Formula; Symmetry; Case; Method; Remark; Result; experiment
TiAl3-type VPt3; -; -; HSEsol; -; net magnetic moment μ 0.28 μ_B/atom; saturation moment per atom = 0.025 μB (4.2 K, high-field magnetization to 150 kOe)
Cd4P2I3; Pbca; on the r2SCAN+rVV10 structure; HISS; -; theoretical Eg 2.76 eV; -
tellurantimony (Sb2Te3); -; -; BEEF-vdW; without LO-TO splitting; highest-frequency Γ mode without LO–TO splitting 161 cm^-1; highest zone-centre phonon = 165 cm⁻¹ (rhombohedral, Raman spectroscopy)
C; Fd-3m; on the r2SCAN structure; CAM-B3LYP; -; theoretical smallest direct band-gap energy Eg,dir 10.14 eV; smallest direct gap = 7.3 eV (ultraviolet reflectance with Kramers-Kronig analysis)